{"compound": "KMgSb", "space_group": "P4/nmm, #129", "system": "(110)-plane biaxial strain: -1.5%", "observed": "unstrained KMgSb (P4/nmm): volume 31.65 Å³/atom (diffraction)", "method": "r2SCAN+D4", "volume [Å³/atom]": 30.9}
{"compound": "ordered Pd2Si0.5Ge0.5", "space_group": "P-6m2, #187", "system": "in the unit cell of Co4SiGe", "method": "DFT (r2SCAN)", "theoretical band gap [eV]": 0.00}
{"compound": "ordered ZnSe0.5Te0.5", "space_group": "P3m1, #156", "method": "DFT (r2SCAN)", "hole mass (harmonic mean over directions) [m_e]": 0.280}
{"compound": "ordered Ge1.5Si0.5C", "space_group": "P3m1, #156", "system": "at a pressure of 2 GPa", "method": "r2SCAN+rVV10", "density of states within about 0.2 eV of the Fermi level [states/eV per atom]": 0.272}
{"compound": "PbGe3", "space_group": "Cmcm, #63", "system": "in the unit cell of SnGe3", "method": "DFT (PBE)", "remark": "without LO-TO splitting", "highest zone-center phonon frequency [cm-1]": 266}
{"compound": "AgO4I", "space_group": "I-42m, #121", "system": "(001)-plane biaxial strain: +0.5%", "method": "MACE-MPA-0+D3(BJ) (machine-learned potential)", "lowest optical phonon at the zone centre (negative if imaginary) [cm⁻¹]": 66.13}
{"compound": "PdCu4Al4Sn", "space_group": "Cm, #8", "system": "(001) plane strained biaxially by +1.5%, remaining dimensions unchanged", "method": "DFT (PBEsol)", "remark": "doubtful: the k-mesh, or the interpolation on it, may be too coarse", "density of states within about 0.2 eV of the Fermi level [states/eV per atom]": 0.246}
{"compound": "Co3Au", "space_group": "Pm-3m, #221", "system": "+4.5% strain applied along the [111] axis", "method": "DFT (r2SCAN)", "net magnetic moment [μB/atom]": 1.42}
{"compound": "TiNbN2", "space_group": "P4/mmm", "system": "-1% uniaxial strain along [110]", "method": "DFT (PBE)", "mean transverse strain [%]": 0.156}
{"compound": "ordered Hf0.25Ti0.75Si", "space_group": "Pm, #6", "system": "[100] axis strained by -4.5%, remaining dimensions unchanged", "method": "DFT (PBEsol)", "mean distance to the nearest neighbour [Å]": 2.443, "shortest distance from Hf to its first shell of neighbours [Å]": 2.530, "longest distance from Hf to its first shell of neighbours [Å]": 2.764}
{"compound": "GeSi2O6", "space_group": "C2", "system": "+3% uniaxial strain along [100]", "method": "HSE06@PBE", "theoretical band gap [eV]": 6.39}
{"compound": "AgCrSe2", "space_group": "R3m", "system": "spins alternating (0001) planes", "observed": "AgCrSe2 (hexagonal delafossite-type, polar R3m): ordered moment 2.53 μB (for Cr, 1.5 K, neutron powder diffraction)", "method": "mBJ", "largest spin moment on one atom [μB]": 2.825}
{"compound": "ScB4N5", "space_group": "R3m, #160", "method": "DFT (LDA)", "remark": "doubtful: it includes the strain energy of another functional's geometry", "formation energy [eV/atom]": -1.26}
{"compound": "HfSnTiN3", "space_group": "P3m1, #156", "method": "DFT (PBEsol)", "remark": "doubtful: it includes the strain energy of another functional's geometry", "formation energy [eV/atom]": -1.14}
{"compound": "ordered Mg0.5Zn0.5O", "space_group": "Pmma, #51", "system": "(100) plane strained biaxially by +2%, remaining dimensions unchanged", "method": "PBE+D3(BJ)", "lowest optical phonon at the zone centre (negative if imaginary) [cm⁻¹]": 80.67, "mean electronic relative permittivity": 3.823}
{"compound": "SnC", "space_group": "P63mc", "system": "-2.4% uniaxial strain along [1-100]", "method": "PET-MAD-S 1.6 (machine-learned potential)", "volume [Å³/atom]": 15.9}